Computed values

DFT-PBEsol predicts that CuAu-ordered silver indium diselenide in P-4m2 ((110) in-plane biaxial strain of +1.5%) has a cell length a of 4.190 Å, a unit cell dimension c of 6.243 Å, a mass density of 5.771 g/cc, a mean nearest-neighbor separation of 2.610 Å, a shortest center-to-vertex distance in the Se coordination polyhedron of 2.607 Å and a longest Se–X distance (X = first-shell neighbor) of 2.618 Å. In the lab, unstrained AgInSe2 (chalcopyrite, I-42d) shows a density of 5.81 g/cm³ (X-ray).
DFT-PBEsol predicts that MnFeNi6 in P4/mmm has a formation energy of -0.09 eV per atom.
rSCAN gives HfV4S5Se5 in P3m1 (at 2 GPa) a theoretical band-gap energy of 0.00 eV.
DFT-PBE gives CeZr in R-3m (+0.5% biaxial strain in the (0001) plane) a V/N of 25.6 A^3/atom.
DFT-r2SCAN gives PtCu4 in R-3m ((0001) in-plane biaxial strain of +1%) a V/N of 12.7 A^3/atom.
GFN1-xTB (tight binding) gives TiMoS2Se2 in P3m1 (+4.5% biaxial strain in the (0001) plane) (remark: doubtful: it relaxed to a cell whose proportions differ from the given one's by over 8%) a DOS near E_F (about ±0.2 eV) of 0.291 states/eV per atom, a strain energy of 33.98 meV per atom and a ⟨σ_∥⟩ (tension positive) of 5.894 GPa.
EAM (force field) gives Pd3AuCu4 in Pmm2 a bulk modulus of 144 GPa.
DFT-PBEsol gives Ti5Pt5Ge3Si2 in R3m ((0001) in-plane biaxial strain of +2.4%) a cell length a of 4.261 Å, a unit cell dimension c of 50.12 Å, a mass density of 9.411 g/cc, a mean nearest-neighbor separation of 2.527 Å, a shortest center-to-vertex distance in the Ti coordination polyhedron of 2.497 Å and a longest Ti–X distance (X = first-shell neighbor) of 2.596 Å.
DFT-PBEsol gives Sc2AlN3 in P-3m1 (uniaxially strained by +3% along [1-100]) (remark: without LO-TO splitting) a highest optical phonon frequency at Γ of 688 cm^-1.
DFT-PBEsol predicts that InAlO3 in R32 (uniaxially strained by +1.5% along [0001]) has a V/N of 10.7 A^3/atom.
PET-OMAD-S (machine-learned potential) gives ScAlBN3 in P3m1 a formation energy of -1.05 eV per atom.
PET-OMat-S (machine-learned potential) predicts that MgTiAgTl in F-43m has a V/N of 19.7 A^3/atom.
DFT (LDA) predicts that AlCoPtNi in Pmmm (-1% uniaxial strain along [001]) has a magnetization M of 0.37 μ_B/atom.
DFT-PBE predicts that a 2D slab of TaWS2Se2 has a DOS near E_F (about ±0.2 eV) of 0.471 states/eV per atom.
DFT-PBE predicts that SnCuPF in P4/mmm has a lowest zone-center optical phonon frequency (negative if imaginary) of -42.54 cm^-1.
LAK predicts that BaSr2Ti3O9 in P4/mmm (uniaxially strained by +1.5% along [110]) has an effective mass of electrons of 0.64 mₑ.
DFT-PBE gives NiPt3GeSi3 in Pm ((010) in-plane biaxial strain of -2.4%) a longest Ni–X distance (X = first-shell neighbor) of 2.950 Å and a strain perpendicular to the (010) plane of 2.675 %.
PBE+D3 predicts that GeSiO4 in Cmmm (uniaxially strained by -1.6% along [100]) has an effective mass of electrons of 0.32 mₑ.
PBE0 gives CsPbSnI5 in Fmmm a theoretical band-gap energy of 3.09 eV.
GFN1-xTB (tight binding) predicts that WMo3Se8 in Imm2 (remark: doubtful) has a hole effective mass (harmonic mean over directions) of 1.311 mₑ.
DFT-r2SCAN gives RbCoF4 in Amm2 a magnetization M of 0.22 μ_B/atom.
DFT-PBEsol predicts that a 2D slab of BiSbSe3 (isotropic in-plane strain of +1.5%) has an electron affinity of 5.29 eV.
DFT-HSE06 predicts that CuBiH4 in Cmmm has a theoretical band-gap energy of 0.00 eV.
BLYP predicts that MnZn in Pm-3m has a V/N of 14.2 A^3/atom. In the lab, it shows a volume of 14.47 Å³/atom (diffraction).
DFT-PBE gives Mo4MnAs in P4/mcc a V/N of 15.0 A^3/atom.
DFT (LDA) gives Mg2CdZn5O8 in Cm ((001) in-plane biaxial strain of -0.5%) an effective mass of electrons of 0.21 mₑ.
DFT-r2SCAN predicts that RhCo in P-6m2 has a magnetization M of 1.10 μ_B/atom.
DFT-PBE predicts that hcp Ag in P63/mmc (-2.4% biaxial strain in the (0001) plane) (remark: doubtful) has a strain energy of 12.13 meV per atom.
DFT-r2SCAN gives InGaSe2 in I222 ((001) in-plane biaxial strain of +3.6%) a cell length a of 6.795 Å, a length of lattice vector b of 8.227 Å, a unit cell dimension c of 7.815 Å, a mass density of 5.207 g/cc, a mean nearest-neighbor separation of 2.702 Å and a shortest center-to-vertex distance in the Ga coordination polyhedron of 2.453 Å.
DFT-r2SCAN predicts that CaNi2Se4 in Fd-3m has a DOS near E_F (about ±0.4 eV) of 0.486 states/eV per atom, a spin polarization around the Fermi energy of 91.60 % and a largest atomic spin magnetic moment of 0.884 Bohr magnetons.
DFT-PBEsol predicts that C15 Ni2Y has a DOS near E_F (about ±0.2 eV) of 0.493 states/eV per atom.
RPBE gives a 2D slab of nickel monoxide an E_vac − E_F of 4.76 eV.